DFT results

Within DFT-HSE06, MgAl2Se4 [Ima2] (Ima2-ordered) is found to have a ΔE_f of -1.1 eV/atom.

Within DFT-r2SCAN, Cs2LiCrH6 [P-3m1] ((10-11)-layered antiferromagnetic order) is found to have a ρ_calc of 3.242 g/cc and an average nearest-neighbour interatomic distance of 2.055 angstrom.

Within vdW-DF-cx, coronene [P21/c] (pressurized to 4 GPa) is found to have a computed smallest direct gap of 2.351 eV. In the lab, C24H12 (P21/c) shows an optical gap of 2.8 eV (film, 100 nm, electron energy-loss spectroscopy).

Within DFT-r2SCAN, Co2PtPd [P4/mmm] (no spin) is found to have a volume per atom of 13 Å3/atom.

Within DFT-PBEsol, IrRh6In [P4/mmm] (remark: doubtful: the average over energy may be far from the value at the Fermi level itself, and can even change the other way) is found to have an electronic DOS in a window of about ±0.2 eV centered on the Fermi energy of 0.874 states/eV per atom.

IrCo2CuGa4 [R-3m] was studied in MACE-MPA-0 (machine-learned potential), where its elastic stiffness constant C44 equals 26.93 GPa, its ν_VRH equals 0.411, its longitudinal wave velocity of the polycrystalline aggregate equals 4.456 km/s, its aggregate shear-wave velocity V_S equals 1.728 km/s and its Debye characteristic temperature from elastic data equals 248.2 K.

Within DFT-PBEsol, Rb3KZn2Pb2 [Pm] is found to have a ρ_calc of 4.558 g/cc, an average nearest-neighbour interatomic distance of 3.222 angstrom, a unit-cell parameter a of 6.872 angstrom, a b-axis length of 6.596 angstrom, a c lattice constant of 7.088 angstrom and a conventional-cell β of 107.6 deg.

Within WC, SiPd2 [I4/mmm] is found to have a volume per atom of 14 Å3/atom. Experimentally, SiPd2 (P-62m) has a volume of 13.94 Å³/atom (diffraction).

Within MACE-MPA-0 (machine-learned potential), Ba2TiO2S2 [P21/m] is found to have a volume per atom of 24 Å3/atom.

Within optB88-vdW, Mg5SSeTe3 [R3m] (+1.2% axial strain in the [1-100] direction) is found to have a computed band gap E_g of 1.8 eV.

Within DFT-HSE06, BaMoBiO6 [P312] is found to have an electronic DOS in a window of about ±0.2 eV centered on the Fermi energy of 0.169 states/eV per atom.

C7H6Cl4N2O2 [Cc] (at 8 GPa) was studied in TASK, where its computed smallest direct gap equals 3.312 eV.

Li3BiSe4 [I-42m] was studied in PET-OMat-S (machine-learned potential), where its ΔE_f equals -0.7 eV/atom.

Al4As3Sb [P-4m2] was studied in DFT-r2SCAN, where its volume per atom equals 24 Å3/atom.

Al4PAs3 [Amm2] (in the unit cell of Ga4PAs3) was studied in PET-OMAD-S+D3(BJ) (machine-learned potential), where its bulk modulus B_0 equals 82 GPa.

Ti5GeSi2 [I4/mcm] was studied in DFT-r2SCAN, where its ΔE_f equals -0.7 eV/atom.